First-principles data

r2SCAN predicts that Cd₄SSe₃ in #47 (on the lattice of Sn4SSe3) has a wavenumber of the lowest-lying optical phonon at the Brillouin zone centre (negative if imaginary) of -111.7 1/cm. EAM (force field) gives Ag8Al in I4/mmm (+3% biaxial strain in the (110) plane, other dimensions held) a wavenumber of the lowest-lying optical phonon at the Brillouin zone centre (negative if imaginary) of 67.86 1/cm. PBEsol gives SnHf₂SiO₈ in #65 a wavenumber of the lowest-lying optical phonon at the Brillouin zone centre (negative if imaginary) of 73.03 1/cm, an average ε∞ of 4.555 and a n∞ (orientational average) of 2.134. r2SCAN gives Rb2LiInF6 in Fm-3m a wavenumber of the lowest-lying optical phonon at the Brillouin zone centre (negative if imaginary) of 98.68 1/cm. PBEsol gives Sn₄CdPbS₂Te₄ in #8 a wavenumber of the lowest-lying optical phonon at the Brillouin zone centre (negative if imaginary) of 30.58 1/cm. r2SCAN gives V₂Al in #63 a wavenumber of the lowest-lying optical phonon at the Brillouin zone centre (negative if imaginary) of 164.9 1/cm. PBEsol predicts that Ti₃Fe₂Zn in #123 has a wavenumber of the lowest-lying optical phonon at the Brillouin zone centre (negative if imaginary) of 91.56 1/cm. PBEsol gives NaScH₄ in #63 a wavenumber of the lowest-lying optical phonon at the Brillouin zone centre (negative if imaginary) of -440.6 1/cm. PBEsol predicts that SnAlSe in #129 has a wavenumber of the lowest-lying optical phonon at the Brillouin zone centre (negative if imaginary) of -78.60 1/cm. PBEsol predicts that NbV₂N in #12 has a wavenumber of the lowest-lying optical phonon at the Brillouin zone centre (negative if imaginary) of 194.7 1/cm, an electron-phonon mass enhancement parameter λ of 0.397 and an electronic mean free path ℓ at 300 K of 4.993 nm. HSE12s gives AgBO2 in C2/m a wavenumber of the lowest-lying optical phonon at the Brillouin zone centre (negative if imaginary) of 67.05 1/cm. SevenNet-0 (machine-learned potential) predicts that Fe₇Co in #229 has a wavenumber of the lowest-lying optical phonon at the Brillouin zone centre (negative if imaginary) of 44.81 1/cm. MACE-MPA-0 (machine-learned potential) gives cassiterite (SnO₂) (-3% uniaxial strain along [001], other dimensions held) a wavenumber of the lowest-lying optical phonon at the Brillouin zone centre (negative if imaginary) of 89.18 1/cm. PBEsol predicts that SnZnS₂ in #5 has a wavenumber of the lowest-lying optical phonon at the Brillouin zone centre (negative if imaginary) of 72.75 1/cm, an average ε∞ of 9.948 and a n∞ (orientational average) of 3.154. r2SCAN predicts that KLi₂AsBr₆ in #148 has a wavenumber of the lowest-lying optical phonon at the Brillouin zone centre (negative if imaginary) of 57.69 1/cm, an average ε∞ of 3.402, a n∞ (orientational average) of 1.844 and a birefringence n∥ − n⊥ relative to the optic axis of -0.248. HSE06 predicts that Ag2Pd3Zn in P4/mmm has a wavenumber of the lowest-lying optical phonon at the Brillouin zone centre (negative if imaginary) of 78.98 1/cm. r2SCAN+D3(BJ) predicts that RbKAlF₅ in #47 (+4.5% shear strain between [010] and [100]) has a wavenumber of the lowest-lying optical phonon at the Brillouin zone centre (negative if imaginary) of 75.30 1/cm, an average ε∞ of 1.852 and a n∞ (orientational average) of 1.361. LDA gives MnAlGe in #107 (on the lattice of MnAlSi) a wavenumber of the lowest-lying optical phonon at the Brillouin zone centre (negative if imaginary) of 265.8 1/cm. HSE06 gives K₃ZnF₆ in #2 a wavenumber of the lowest-lying optical phonon at the Brillouin zone centre (negative if imaginary) of 42.13 1/cm. MACE-MPA-0 (machine-learned potential) gives InGa₂AlAs₄ in #12 a wavenumber of the lowest-lying optical phonon at the Brillouin zone centre (negative if imaginary) of 57.60 1/cm. PBEsol gives Cd2SSe in I41/amd (-0.75% biaxial strain in the (001) plane) a wavenumber of the lowest-lying optical phonon at the Brillouin zone centre (negative if imaginary) of 48.31 1/cm. MACE-MPA-0 (machine-learned potential) predicts that Cd₆Te₅Se in #8 (+1.5% biaxial strain in the (010) plane) has a wavenumber of the lowest-lying optical phonon at the Brillouin zone centre (negative if imaginary) of 26.37 1/cm. r2SCAN+D3(BJ) gives Se in #152 (remark: doubtful: it relaxed to a cell whose proportions differ from the given one's by over 8%) a wavenumber of the lowest-lying optical phonon at the Brillouin zone centre (negative if imaginary) of 107.0 1/cm, an isotropic average of the lattice thermal conductivity tensor at 300 K of 2.184 W m-1 K-1, a κ_lat ⊥ c at 300 K of 0.923 W m-1 K-1, a lattice thermal conductivity parallel to c (300 K) of 4.706 W m-1 K-1 and a mean phonon thermal conductivity κph at 300 K, excluding phonon-isotope scattering of 2.225 W m-1 K-1. In experiments on it, the thermal conductivity is 0.02 W/(cm K) (hexagonal, 300 K), the thermal conductivity is 1.31 W/(m K) (gray, in the basal plane, 300 K) and the thermal conductivity is 4.52 W/(m K) (along c, 300 K, recommended value from a compilation of measurements). PBEsol predicts that ZrVW in #129 has a wavenumber of the lowest-lying optical phonon at the Brillouin zone centre (negative if imaginary) of 51.77 1/cm, a phonon resistivity ρph perpendicular to c at T = 300 K of 37.53 uOhm cm, a phonon resistivity ρph parallel to c at T = 300 K of 67.93 uOhm cm, an electron-phonon mass enhancement parameter λ of 1.090 and an electronic mean free path ℓ at 300 K of 2.229 nm. MACE-MPA-0+D3(BJ) (machine-learned potential) predicts that CaCdOTe in #186 has a wavenumber of the lowest-lying optical phonon at the Brillouin zone centre (negative if imaginary) of 38.18 1/cm. LDA predicts that Al2AsBi in I-42d has a wavenumber of the lowest-lying optical phonon at the Brillouin zone centre (negative if imaginary) of 58.29 1/cm. HISS predicts that BaSrTe₂O₆ in #148 has a wavenumber of the lowest-lying optical phonon at the Brillouin zone centre (negative if imaginary) of 67.67 1/cm. PBEsol gives MgY₂HfO₆ in #148 a wavenumber of the lowest-lying optical phonon at the Brillouin zone centre (negative if imaginary) of 124.0 1/cm, an average ε∞ of 4.234, an isotropic average of the lattice thermal conductivity tensor at 300 K of 4.485 W m-1 K-1, a κ_lat ⊥ c at 300 K of 5.521 W m-1 K-1, a lattice thermal conductivity parallel to c (300 K) of 2.412 W m-1 K-1 and a mean phonon thermal conductivity κph at 300 K, excluding phonon-isotope scattering of 4.490 W m-1 K-1. r2SCAN predicts that Ag₃TaSe₄ in #215 has a wavenumber of the lowest-lying optical phonon at the Brillouin zone centre (negative if imaginary) of 35.71 1/cm, an isotropic average of the lattice thermal conductivity tensor at 300 K of 1.922 W m-1 K-1 and a mean phonon thermal conductivity κph at 300 K, excluding phonon-isotope scattering of 1.929 W m-1 K-1. PBEsol predicts that Cd₃Zn₃S₂Te₄ in #156 has a wavenumber of the lowest-lying optical phonon at the Brillouin zone centre (negative if imaginary) of 20.13 1/cm. PBEsol gives In₃BN₂P₂ in #115 a wavenumber of the lowest-lying optical phonon at the Brillouin zone centre (negative if imaginary) of 66.41 1/cm. HSE06 predicts that TaW₃Mo₄ in #47 (on the lattice of TaNb3Mo4) has a wavenumber of the lowest-lying optical phonon at the Brillouin zone centre (negative if imaginary) of 97.95 1/cm.